Calculated properties

vacancy-ordered double perovskite rubidium hexachlorostannate; DFT-PBEsol; calculated smallest direct gap 2.456 eV [experimental value: optical gap = 4.42 eV (powder, diffuse reflectance)]
alpha-gallium oxide; DFT-PBEsol; calculated smallest direct gap 2.547 eV [experimental value: smallest direct gap = 5.3 eV (α (corundum))]
Bi4PO4Br [C2/m]; rev-vdW-DF2; calculated smallest direct gap 0.391 eV
cubic WMoO6 [Fm-3m, No. 225], biaxial ε_∥ = +2%, (001) plane; DFT-PBEsol (remark: doubtful: the gap is so narrow that the bands may be crossed or inverted); calculated smallest direct gap 0.097 eV